Compound	Symmetry	System	Theory	Remark	Result	experiment
orthorhombic ZnBeTe$_2$(1 1 0) surface	Pna2$_1$, no. 33	-	r2SCAN+rVV10	-	surface energy 0.5 J/m2	-
rhombohedral Na$_2$VCl$_6$	R$\bar{3}$, no. 148	-	r2SCAN+rVV10	-	magnetic moment 0.1 μB/atom	-
triclinic LiGdHg$_5$Cd$_5$Te$_6$Se$_6$	P1, no. 1	-	r2SCAN+rVV10	-	density 6.52 g/cm³; energy above competing phases 96 meV/atom; cohesive energy 2.56 eV/atom	-
hexagonal Zr$_2$Ga	P6$_3$/mmc, no. 194	-	r2SCAN meta-GGA	-	volume 20 Å³/atom	Zr2Ga (I4/mcm): volume 20.39 Å³/atom (diffraction)
Y11Al23Ge2N36	P1	-	r2SCANh	-	calculated band gap 2.4 eV	-
La16Rh15In8B	Imm2	-	DFT (PBEsol)	-	shear modulus 27 GPa; Young's modulus 73 GPa	-
orthorhombic Ti$_2$Ge	Pnma, no. 62	-	r2SCAN meta-GGA	-	shear modulus 73 GPa; Young's modulus 185 GPa	-
Zr3Bi	Cmcm	-	r2SCAN meta-GGA	-	volume 24 Å³/atom	-
triclinic TiGeF$_6$	P1, no. 1	-	r2SCAN meta-GGA	-	calculated band gap 3.8 eV	-
tetragonal PbCu$_{16}$Zn$_8$Ge$_7$S$_{32}$	P$\bar{4}$, no. 81	-	r2SCANh	-	calculated band gap 1.0 eV	-
CaYNiTaO6	P21	(001) surface, against: GaAs	band alignment (HSE06, as a correction to r2SCAN+U)	from the mean of two faces 1.5 eV apart; about 0.9 eV more on a face of like energy	limiting barrier from GaAs by HSE06 at the most stable face 0.78 eV	-
Rb5Ti12N18	P2/m	-	r2SCAN meta-GGA	with most of the surface rearranged	share of the equilibrium shape on its main form of face 36 %; sphericity of the equilibrium shape 0.83	-